First-principles data

| crystal | space group | case | method | atomic volume [Å³ per atom] | observed |
|---|---|---|---|---|---|
| Cs2CdHgH6 | Fm-3m | - | PET-MAD-S 1.6 (machine-learned potential) | 16 | - |
| TiVO₄ | #119 | F₂₂₂ starting geometry | SevenNet-0 (machine-learned potential) | 12 | - |
| Si7Ge | P-43m | - | DFT (PBEsol) | 20 | - |
| h-boron nitride | #194 | - | DFT-LDA | 9 | volume = 9.04 Å³/atom (diffraction) |